First-principles data

DFT-PBE run on rhombohedral RuCo3Si4 (space group No. 146), Bi_{Si} center (next to 5 Co, 2 Ru and 6 Si), 25% Bi finished: lattice constant c = 8.294 Å, mean distance from the doped site to its 13 nearest neighbours = 2.896 Å, change in volume per atom = 20.22 %
DFT-PBEsol run on rhombohedral CdHgSTe (space group No. 160), I_{S} center, 1 in 7 (remark: doubtful) finished: lattice constant c = 21.41 Å
DFT-PBE run on SrTiO3 (space group P4mm) (remark: doubtful) finished: lattice constant c = 3.983 Å
DFT-PBEsol run on calcite lutetium borate, Cl_{O} center, 16.7% Cl finished: lattice constant c = 16.86 Å, mean distance from the doped site to its nearest neighbour = 2.256 Å, change in volume per atom = 10.49 %
DFT-PBEsol run on tetragonal In4NSb3 (space group No. 115), Cd_{In} center (next to 2 N), 25% Cd finished: lattice constant c = 12.99 Å, mean distance from the doped site to its 2 nearest neighbours = 2.353 Å, change in volume per atom = -1.635 %
rVV10 run on SnI2 (space group R-3m) (remark: doubtful) finished: lattice constant c = 21.07 Å
PBE+D3(BJ) run on trigonal InGa3Se2S2 (space group No. 156), Sb_{S} center (next to 3 Ga), 12.5% Sb (remark: doubtful) finished: lattice constant c = 15.77 Å, change in volume per atom = 1.946 %
DFT-PBEsol run on hexagonal WMo3N4 (space group No. 187), O_{N} center (next to 3 Mo and 3 W), 25% O (remark: doubtful) finished: lattice constant c = 12.90 Å, change in volume per atom = 13.00 %
DFT-PBE run on orthorhombic Cs2Au2I3Cl3 (space group No. 42) (remark: doubtful) finished: lattice constant c = 11.33 Å, mean distance from Au to its 2 nearest neighbours = 2.466 Å
DFT-PBE run on rhombohedral sodium yttrium fluoride (NaYF4) (space group No. 166), Sc_{Y} center, 1 in 4 (remark: doubtful) finished: lattice constant c = 18.98 Å, change in volume per atom = -3.071 %
DFT-PBE run on tetragonal InBP2 (space group No. 115), Sn_{In} center, 1 in 8 (remark: doubtful) finished: lattice constant c = 5.587 Å
rev-vdW-DF2 run on trigonal Ge2As2Te5 (space group No. 164), Bi_{Te} center (next to 6 Ge), 1 in 20 (remark: doubtful) finished: lattice constant c = 16.62 Å
PBE+D3(BJ) run on 2H-WSe2 (space group P63/mmc), Cl substituting for Se, 1 in 16 (remark: doubtful: the cell may not be fully relaxed) finished: lattice constant c = 12.76 Å, mean distance from the doped site to its 3 nearest neighbours = 2.497 Å, change in volume per atom = -1.153 %
DFT-PBE run on tetragonal barium titanate (BaTiO3) (space group No. 99), under -2.4% of biaxial strain in the (001) plane (remark: doubtful) finished: lattice constant c = 4.489 Å; vs expt.: unstrained BaTiO3 (ferroelectric tetragonal perovskite, P4mm): a = 3.992, c = 4.036 Å (300 K)
DFT-PBEsol run on tetragonal KBi2 (space group No. 141), Sr_{K} center, under +3.6% of biaxial strain in the (001) plane, 6.25% Sr (remark: doubtful: the k-mesh, or the interpolation on it, may be too coarse) finished: lattice constant c = 9.065 Å, mean distance from the doped site to its 16 nearest neighbours = 3.990 Å, change in volume per atom = 0.712 %
PBE+D3(BJ) run on trigonal selenium (Se) (space group No. 152), Cl_{Se} center, 11.1% Cl finished: lattice constant c = 5.145 Å, mean distance from the doped site to its 2 nearest neighbours = 2.817 Å, change in volume per atom = 0.767 %
DFT-r2SCAN run on monoclinic Hf2Si3C5 (space group No. 8), Ta_{Hf} center (site 1 of 2), 1 in 6 (remark: doubtful) finished: lattice constant c = 13.69 Å
DFT-PBEsol run on rhombohedral zinc germanium nitride (ZnGeN2) (space group No. 160), Sb_{Ge} center, 1 in 7 (remark: doubtful) finished: lattice constant c = 15.72 Å, mean distance from the doped site to its 4 nearest neighbours = 2.146 Å
PBE+D3(BJ) run on tetragonal titanium tetrafluoride (TiF4) (space group No. 139) (remark: doubtful) finished: lattice constant c = 8.283 Å
r2SCAN+D3(BJ) run on monoclinic aluminum monoselenide (AlSe) (space group No. 12) (remark: doubtful) finished: lattice constant c = 5.731 Å
DFT-PBE run on wurtzite AlAs (space group P63mc) (remark: doubtful) finished: lattice constant c = 6.642 Å
PBE+D3(BJ) run on matlockite-type bismuth oxyiodide, Sn_{Bi} center, 1 in 8 (remark: doubtful) finished: lattice constant c = 9.132 Å, mean distance from the doped site to its 4 nearest neighbours = 2.254 Å
DFT-r2SCAN run on rhombohedral lithium hexafluoroaurate (LiAuF6) (space group No. 148), Ni_{Au} center, 1 in 4 finished: lattice constant c = 13.45 Å, mean distance from the doped site to its 6 nearest neighbours = 1.760 Å, change in volume per atom = -2.548 %
DFT-PBEsol run on tetragonal zirconia (ZrO2) (space group No. 137), Cu_{Zr} center, 1 in 8 finished: lattice constant c = 5.141 Å, mean distance from the doped site to its 4 nearest neighbours = 1.913 Å, change in volume per atom = -0.851 %